* HfZr2TiO8 [Pm], -0.5% uniaxial strain along [001]: DFT (PBEsol) calculated band gap 3.37 eV
* LiGaAsCl [I2₁2₁2₁], (010) plane strained biaxially by +2%, remaining dimensions unchanged: DFT (PBE) calculated band gap 1.27 eV
* Ta2O5 [Cmmm], -1.5% uniaxial strain along [001]: HSE06@PBE calculated band gap 4.02 eV; vs experimental value: unstrained Ta2O5 (phase not stated): band gap = 4.1 eV (approximate value)
* gamma-H₂CdO₂, uniaxial [100] strain of +2%, laterally clamped: DFT-LDA calculated band gap 1.51 eV; vs experimental value: H2CdO2 (P-3m1): band gap = 4.45 eV (nanostructure, 40 nm, optical absorption)
* RuCo3Si8 [R-3m], +1.2% biaxial strain in the (0001) plane: DFT (PBEsol) calculated band gap 0.00 eV
* Cd₂SSe [Pmc2₁]: DFT-LDA calculated band gap 0.60 eV
* Y₂SiWO₈ [I-4]: HSE06@PBE calculated band gap 4.73 eV
* FeCoB₂ [Pmc2₁], (001) plane strained biaxially by -3.6%, remaining dimensions unchanged: DFT (PBEsol) calculated band gap 0.00 eV
* CdGeP2 [R3m]: optB86b-vdW calculated band gap 0.00 eV; vs experimental value: CdGeP2 (I-42d): band gap = 1.8 eV (0 K)
* NbVO₅ [Cm], -1.2% equibiaxial strain in (001): HSE06+D3(BJ)-ATM calculated band gap 3.35 eV
* SnSi₄Ge₅ [I-4m2], -3.6% equibiaxial strain in (001): GFN1-xTB (tight binding) (remark: doubtful: the gap is so narrow that the bands may be crossed or inverted) calculated band gap 0.03 eV
* GeSiO₄ [P2], uniaxial [001] strain of -1.5%: DFT-LDA calculated band gap 4.27 eV